{"formula": "Ba3Ga3TaSi2O14", "sg": "P321", "xc": "Slack's formula on r2SCAN's elastic constants", "lattice thermal conductivity at 300 K from the Slack model [W/m·K]": 3.4}
{"formula": "monoclinic wolframite ScNbO4", "xc": "Slack's formula on r2SCAN's elastic constants", "lattice thermal conductivity at 300 K from the Slack model [W/m·K]": 6.4}
{"formula": "CaBeSn2As4", "sg": "I-4", "xc": "Slack's formula on r2SCAN+rVV10's elastic constants", "lattice thermal conductivity at 300 K from the Slack model [W/m·K]": 0.749}
{"formula": "ordered chalcopyrite ZnSnP2", "xc": "Slack's formula on r2SCAN's elastic constants", "lattice thermal conductivity at 300 K from the Slack model [W/m·K]": 9.8, "expt.": "thermal conductivity 4.2 W/(m K) (polycrystal, 300 K, flash thermal diffusivity)"}
{"formula": "Mg2Si5N8", "sg": "Cc", "xc": "Slack's formula on r2SCAN's elastic constants", "lattice thermal conductivity at 300 K from the Slack model [W/m·K]": 19.4}
{"formula": "Mg2GaAsN4", "sg": "Pmn21", "xc": "Slack's formula on r2SCAN's elastic constants", "lattice thermal conductivity at 300 K from the Slack model [W/m·K]": 11.3}
{"formula": "Ga4GeSb2Te", "sg": "I-42m", "xc": "Slack's formula on r2SCAN+rVV10's elastic constants", "lattice thermal conductivity at 300 K from the Slack model [W/m·K]": 7.25}
{"formula": "MgAl2O4 spinel", "sg": "Fd-3m", "xc": "Slack's formula on r2SCAN+rVV10's elastic constants", "lattice thermal conductivity at 300 K from the Slack model [W/m·K]": 17.29, "expt.": "thermal conductivity 15 W/(m K) (ceramic)"}
{"formula": "BeSnAsP", "sg": "Cc", "xc": "Slack's formula on r2SCAN's elastic constants", "lattice thermal conductivity at 300 K from the Slack model [W/m·K]": 14.2}
{"formula": "beta-SnB4O7", "xc": "Slack's formula on r2SCAN's elastic constants", "lattice thermal conductivity at 300 K from the Slack model [W/m·K]": 28.49}
{"formula": "TlHgO", "sg": "C2/m", "xc": "Slack's formula on r2SCAN's elastic constants", "lattice thermal conductivity at 300 K from the Slack model [W/m·K]": 0.4}
{"formula": "GdVO4", "sg": "I41/amd", "xc": "Slack's formula on r2SCAN's elastic constants", "lattice thermal conductivity at 300 K from the Slack model [W/m·K]": 3.26, "expt.": "thermal conductivity 9.5 W/(m K) (single crystal, along c, undoped, approximate literature average)"}
{"formula": "Na2Se2O7", "sg": "P-1", "xc": "Slack's formula on r2SCAN's elastic constants", "lattice thermal conductivity at 300 K from the Slack model [W/m·K]": 0.9}
{"formula": "La2(CN2)3", "sg": "C2/m", "xc": "Slack's formula on r2SCAN's elastic constants", "lattice thermal conductivity at 300 K from the Slack model [W/m·K]": 1.7}
{"formula": "ZnPt3O6", "sg": "Cmmm", "xc": "Slack's formula on r2SCAN+rVV10's elastic constants", "lattice thermal conductivity at 300 K from the Slack model [W/m·K]": 3.4}
{"formula": "diopside (CaMgSi2O6)", "sg": "C2/c", "xc": "Slack's formula on r2SCAN's elastic constants", "lattice thermal conductivity at 300 K from the Slack model [W/m·K]": 11.6, "expt.": "thermal conductivity 5.02 W/(m K) (diopside, polycrystal, 298 K, average over crystal orientations)"}
{"formula": "BaZn2O3", "sg": "Immm", "xc": "Slack's formula on r2SCAN's elastic constants", "lattice thermal conductivity at 300 K from the Slack model [W/m·K]": 7.67}
{"formula": "InGa2N3", "sg": "Cmc21", "xc": "Slack's formula on r2SCAN's elastic constants", "lattice thermal conductivity at 300 K from the Slack model [W/m·K]": 12.5}
{"formula": "Ca3ZnS4", "sg": "P-43m", "xc": "Slack's formula on r2SCAN's elastic constants", "lattice thermal conductivity at 300 K from the Slack model [W/m·K]": 0.4}
{"formula": "layered LiNbO2", "xc": "Slack's formula on r2SCAN's elastic constants", "lattice thermal conductivity at 300 K from the Slack model [W/m·K]": 28.2}
{"formula": "TiSiO4", "sg": "Cmmm", "xc": "Slack's formula on r2SCAN's elastic constants", "lattice thermal conductivity at 300 K from the Slack model [W/m·K]": 59.8}
{"formula": "Sc6MoO12", "sg": "R-3", "xc": "Slack's formula on r2SCAN's elastic constants", "lattice thermal conductivity at 300 K from the Slack model [W/m·K]": 7.3}
{"formula": "BaV3O8", "sg": "P21/m", "xc": "Slack's formula on r2SCAN+U's elastic constants", "lattice thermal conductivity at 300 K from the Slack model [W/m·K]": 1.7}
{"formula": "Fe(SeO3)F", "sg": "P21/c", "xc": "Slack's formula on r2SCAN+U's elastic constants", "lattice thermal conductivity at 300 K from the Slack model [W/m·K]": 2.36}
{"formula": "AgMg2InS4", "sg": "Cm", "xc": "Slack's formula on r2SCAN+rVV10's elastic constants", "lattice thermal conductivity at 300 K from the Slack model [W/m·K]": 1.1}
{"formula": "NaGe2N3", "sg": "Cmc21", "xc": "Slack's formula on r2SCAN's elastic constants", "lattice thermal conductivity at 300 K from the Slack model [W/m·K]": 14.8}
{"formula": "defect chalcopyrite HgAl2Te4", "xc": "Slack's formula on r2SCAN's elastic constants", "lattice thermal conductivity at 300 K from the Slack model [W/m·K]": 2.7}
{"formula": "Mn2Ge3O8", "sg": "C2/m", "xc": "Slack's formula on r2SCAN+U's elastic constants", "lattice thermal conductivity at 300 K from the Slack model [W/m·K]": 3.27}
{"formula": "CaTe3O8", "sg": "C2/c", "xc": "Slack's formula on r2SCAN's elastic constants", "lattice thermal conductivity at 300 K from the Slack model [W/m·K]": 4.5}
{"formula": "CdBe4Te5", "sg": "I-4m2", "xc": "Slack's formula on r2SCAN's elastic constants", "lattice thermal conductivity at 300 K from the Slack model [W/m·K]": 5.1}